We ran DFT (LDA) on the (110) surface of PtAl (space group P4/mmm) (9.0 Å film) and found that its E_vac − EF is 4.95 eV.

When a neutral Si vacancy in 2H-SiC (space group P63mc) (36-atom cell, C-rich) is calculated with DFT (r2SCAN), the formation enthalpy is 7.19 eV.

When a 2D form of AlB3N4 is calculated with DFT (LDA), the largest normal-mode wavenumber at the simulation cell's Brillouin-zone center is 1288 cm-1.

We ran rev-vdW-DF2 on a 2D form of α-SnSe (thickness of 4 layers) and found that its E_vac − E_CBM is 3.88 eV. In the lab, SnSe (orthorhombic (GeS-type, Pnma)) shows an electron affinity of 4.03 eV ((100) face, photoemission plus optical absorption).

We ran DFT (r2SCAN) on a (1 0 0)-oriented orthorhombic TiNbSi4 surface (space group Pmma, no. 51) (7.1 Å slab) and found that its E_vac − EF is 4.53 eV.

We ran DFT (PBEsol) on a (11-20)-oriented rhombohedral Sr2N surface (space group R-3m, no. 166) (3.8 Å slab) and found that its average distance from each atom to its closest neighbor is 2.344 Å, its distance between the top and bottom atomic planes of the slab is 2.107 Å and its shortest interatomic distance d_min is 2.344 Å.

We ran DFT (PBEsol) on Sn_In in monoclinic ScInSi2O7 (space group C2, no. 5) (1-in-4 replacement) and found that its total magnetic moment per cell is 1 Bohr magnetons and its maximum local spin moment is 0.165 Bohr magnetons.

We ran AM05 on the (110) surface of cubic SbNa3 (space group Fm-3m) (5.3 Å film) and found that its VBM depth below vacuum is 2.42 eV. When SbNa3 (P63/mmc) is measured, the ionisation energy is 3.1 eV (film, photoelectric threshold energy, photoemission threshold).

When a 2D form of monoclinic ZrPt2Se3Te3 (space group Cm, no. 8) (thickness of 2 layers) is calculated with DFT (LDA) (remark: doubtful: the gap is so narrow that the bands may be crossed or inverted), the calculated minimum direct energy gap is 0.320 eV.

When V_S^0 (next to 6 W) in hexagonal ZrWCS (space group P-6m2, no. 187) (simulation box of 32 atoms) is calculated with DFT (PBEsol), the average outward relaxation of the first-neighbor shell around the defect is 0.011 Å and the maximum host-atom displacement Δr_max is 0.094 Å.

When Cu_Pb in a sheet of PbSn3O4 (1-in-4 replacement) is calculated with DFT (PBEsol) (remark: doubtful), the E_vac − E_CBM is 3.79 eV.

When monoclinic Na2LiN3C3O3 (space group Cm, no. 8) is calculated with DFT (PBE), the a-axis length is 6.195 Å, the lattice parameter b is 10.75 Å and the lattice constant c is 5.423 Å.